Computed values

Task: estimate the PBEsol result for CdZnGe4O10 (space group Amm2) (-2.4% biaxial strain in the (001) plane, other dimensions held).
Answer: mean nearest-neighbour distance 1.860 Å, smallest first-neighbour distance of zinc 1.921 Å and longest center-to-vertex distance in the Zn coordination polyhedron 2.263 Å

Task: estimate the MACE-MPA-0 (machine-learned potential) result for DyGaO₃ (space group R3c).
Answer: volume per atom 12 Å3/atom

Q: What does r2SCAN give for half-Heusler CoSbTi (space group F4̄3m) (ε_[110] = +1.2%, uniaxial)?
A: The E_strained − E_unstrained is 1.520 meV/atom and the longitudinal stress in uniaxial tension (+) or compression (−) is 2.430 GPa.

Q: What does PBE give for Co₂GePd₂Si₃ (space group Pm)?
A: The volume per atom is 14 Å3/atom.

Q: What does PET-MAD-S 1.6 (machine-learned potential) give for ordered PtGe₀.₂₅Si₀.₇₅ (space group Pm) (+1% [010] uniaxial strain, lateral dimensions fixed)?
A: The E_strained − E_unstrained is 0.981 meV/atom and the longitudinal stress in uniaxial tension (+) or compression (−) is 1.986 GPa.

Task: estimate the r2SCAN result for cubic GaS₈V₄ (remark: doubtful: it includes the strain energy of another functional's geometry).
Answer: ΔEf -1.1 eV/atom

Task: estimate the HSE06 result for Co5SbO12 (space group C2/m).
Answer: maximum spin magnetic moment on a single atom 1.146 μ_B

Experiment gives Ni (Fm-3m) a shear modulus of 77 GPa (annealed), a Young's modulus of 214 GPa (cold drawn) and a C11 of 261.2 GPa (0 K).
Q: What does optB86b-vdW give for Ni?
A: The D(E) averaged from about 0.2 eV below to about 0.2 eV above EF is 1.693 states/eV per atom, the mean magnitude of the group velocity on the Fermi surface is 2.767 10⁵ m/s, the spin polarisation near the Fermi level is -79.52 %, the shear modulus (VRH average) is 98.73 GPa, the Young's modulus E in the Hill approximation is 256.3 GPa and the elastic stiffness c11 is 293.7 GPa.

Task: estimate the r2SCAN+D3(BJ)+SOC result for AlAsBN (space group P6̄m2) (remark: without LO-TO splitting).
Answer: highest optical phonon frequency at Γ 973 1/cm

Task: estimate the rev-vdW-DF2 result for F₁₂NiSb₂ (space group P1̄).
Answer: ΔEf -2.2 eV/atom

Task: estimate the PBE result for CrMoN₂ (space group P3̄m1) (ε_biax = -2% in the (101̄0) plane) (remark: doubtful).
Answer: c-axis length 5.291 Å, volumetric mass density 8.202 g/cm^3, mean nearest-neighbour distance 2.050 Å, smallest first-neighbour distance of nitrogen 2.017 Å, longest center-to-vertex distance in the N coordination polyhedron 2.152 Å and strain perpendicular to the (101̄0) plane 1.437 %

Q: What does PBEsol give for AgCo (space group R-3m)?
A: The total magnetic moment per atom is 0.9 Bohr magnetons per atom.

Q: What does PBE give for C54-Si₂Ti (ε_[100] = +0.75%, uniaxial)?
A: The D(E) averaged from about 0.2 eV below to about 0.2 eV above EF is 0.375 states/eV per atom, the E_strained − E_unstrained is 0.607 meV/atom and the longitudinal stress in uniaxial tension (+) or compression (−) is 2.114 GPa.

As measured, BP (F-43m) has a band gap of 2.2 eV (powder, optical spectroscopy).
Q: What does r2SCAN give for cubic BP?
A: The theoretical energy band gap is 1.4 eV.

Q: What does HSE06@PBE give for ordered Mg₀.₇₅Zn₀.₂₅O (space group Pmmm) (ε_[100] = -3%, uniaxial)?
A: The theoretical energy band gap is 5.1 eV.

Q: What does PBE give for AuInSSe (space group R3m) (P = 4 GPa)?
A: The volume per atom is 20 Å3/atom.